DFT results

With r2SCAN+U shifted to the HSE06 gap, we obtain for CuMgMn3O8 (space group C2/m) a n_∞ of 2.18, a high-frequency relative permittivity of 4.77, an optical constant n at 589 nm of 2.28, a long-wavelength birefringence of 0.321, a birefringence value (Δn) at λ = 589 nm of 0.390 and a direct absorption edge (α = 1 μm⁻¹) of 3.05 eV.

Calculations on tetragonal Ba2Se4Zr (space group I4/mmm, #139) with r2SCAN+rVV10 shifted to the HSE06 gap yield a n_∞ of 2.75, a high-frequency relative permittivity of 7.54, an optical constant n at 589 nm of 3.36, a long-wavelength birefringence of 0.088, a birefringence value (Δn) at λ = 589 nm of 0.077 and a direct absorption edge (α = 1 μm⁻¹) of 1.22 eV.

Calculations on monoclinic NH4Y(C2O4)(SO4)·H2O (space group P2_1/c, #14) with r2SCAN+rVV10 shifted to the HSE06 gap yield a n_∞ of 1.65, a high-frequency relative permittivity of 2.71, an optical constant n at 589 nm of 1.66, a long-wavelength birefringence of 0.033, a birefringence value (Δn) at λ = 589 nm of 0.038 and an Abbe's number of 58.

Calculations on tetragonal CrO6PdSb (space group P4_2nm, #102) with r2SCAN+U shifted to the HSE06 gap yield a n_∞ of 2.48, a high-frequency relative permittivity of 6.14, an optical constant n at 589 nm of 2.68, a long-wavelength birefringence of 0.188, a birefringence value (Δn) at λ = 589 nm of 0.185 and a direct absorption edge (α = 1 μm⁻¹) of 2.53 eV.

With r2SCAN shifted to the HSE06 gap, we obtain for hexagonal Mg2O8Sn3 (space group P6_3mc, #186) a n_∞ of 1.84, a high-frequency relative permittivity of 3.37, an optical constant n at 589 nm of 1.87, a long-wavelength birefringence of 0.078, a birefringence value (Δn) at λ = 589 nm of 0.079 and an Abbe's number of 39.

With r2SCAN+rVV10 shifted to the HSE06 gap, we obtain for rhombohedral S2Sn (space group R-3m, #166) a n_∞ of 2.62, a high-frequency relative permittivity of 6.88, an optical constant n at 589 nm of 2.81, a long-wavelength birefringence of 0.136, a birefringence value (Δn) at λ = 589 nm of 0.127 and a direct absorption edge (α = 1 μm⁻¹) of 2.56 eV. When S2Sn (CdI2 type, P-3m1) is measured, the size of the birefringence is 0.69 (single crystal, at 690 nm). When S2Sn (P-3m1) is measured, the refractive index is 2.85 (in the basal plane) and the electronic permittivity is 7.6 (in the basal plane).

With r2SCAN shifted to the HSE06 gap, we obtain for trigonal Ag2H6K3Na (space group P-3m1, #164) a n_∞ of 1.77, a high-frequency relative permittivity of 3.14, an optical constant n at 589 nm of 1.85, a long-wavelength birefringence of 0.045, a birefringence value (Δn) at λ = 589 nm of 0.054 and an Abbe's number of 13.

Calculations on Rb3Y(AsO4)2 (space group P-3m1) with r2SCAN shifted to the HSE06 gap yield a n_∞ of 1.67, a high-frequency relative permittivity of 2.78, an optical constant n at 589 nm of 1.68, a long-wavelength birefringence of 0.010, a birefringence value (Δn) at λ = 589 nm of 0.010 and an Abbe's number of 55.

Calculations on hexagonal CuGeSe7Y3 (space group P6_3, #173) with r2SCAN shifted to the HSE06 gap yield a n_∞ of 2.81, a high-frequency relative permittivity of 7.89, an optical constant n at 589 nm of 3.10, a long-wavelength birefringence of 0.036, a birefringence value (Δn) at λ = 589 nm of 0.087 and a direct absorption edge (α = 1 μm⁻¹) of 2.37 eV.

Calculations on triclinic BrO4TbW (space group P-1, #2) with r2SCAN shifted to the HSE06 gap yield a n_∞ of 1.95, a high-frequency relative permittivity of 3.81, an optical constant n at 589 nm of 2.00, a long-wavelength birefringence of 0.109, a birefringence value (Δn) at λ = 589 nm of 0.119 and an Abbe's number of 31.

With r2SCAN shifted to the HSE06 gap, we obtain for rhombohedral Li2O7P2Sr (space group R32, #155) a n_∞ of 1.51, a high-frequency relative permittivity of 2.28, an optical constant n at 589 nm of 1.52, a long-wavelength birefringence of 0.000, a birefringence value (Δn) at λ = 589 nm of 0.000 and an Abbe's number of 78.

Calculations on tetragonal InNi2SbTi2 (space group I-42d, #122) with r2SCAN shifted to the HSE06 gap yield a n_∞ of 4.81, a high-frequency relative permittivity of 23.1, an optical constant n at 589 nm of 4.58, a long-wavelength birefringence of 0.009, a birefringence value (Δn) at λ = 589 nm of 0.109 and a direct absorption edge (α = 1 μm⁻¹) of 0.83 eV.

With r2SCAN shifted to the HSE06 gap with spin–orbit coupling, we obtain for orthorhombic BiLi5S4 (space group Immm, #71) a n_∞ of 2.51, a high-frequency relative permittivity of 6.32, an optical constant n at 589 nm of 2.99, a long-wavelength birefringence of 0.091, a birefringence value (Δn) at λ = 589 nm of 0.442 and a direct absorption edge (α = 1 μm⁻¹) of 2.20 eV.

With r2SCAN+rVV10 shifted to the HSE06 gap, we obtain for monoclinic C5H12ClN (space group P2_1/c, #14) a n_∞ of 1.64, a high-frequency relative permittivity of 2.69, an optical constant n at 589 nm of 1.67, a long-wavelength birefringence of 0.094, a birefringence value (Δn) at λ = 589 nm of 0.121 and an Abbe's number of 31.

Calculations on trigonal Mo2Se4Te2W (space group P3m1, #156) with r2SCAN+rVV10 shifted to the HSE06 gap yield a n_∞ of 3.68, a high-frequency relative permittivity of 13.5, an optical constant n at 589 nm of 4.42, a long-wavelength birefringence of 0.825, a birefringence value (Δn) at λ = 589 nm of 1.249 and a direct absorption edge (α = 1 μm⁻¹) of 1.43 eV.

With r2SCAN+rVV10 shifted to the HSE06 gap, we obtain for Ac2AgUS6 (space group R3) a n_∞ of 2.58, a high-frequency relative permittivity of 6.64, an optical constant n at 589 nm of 2.82, a long-wavelength birefringence of 0.074, a birefringence value (Δn) at λ = 589 nm of 0.089 and a direct absorption edge (α = 1 μm⁻¹) of 2.55 eV.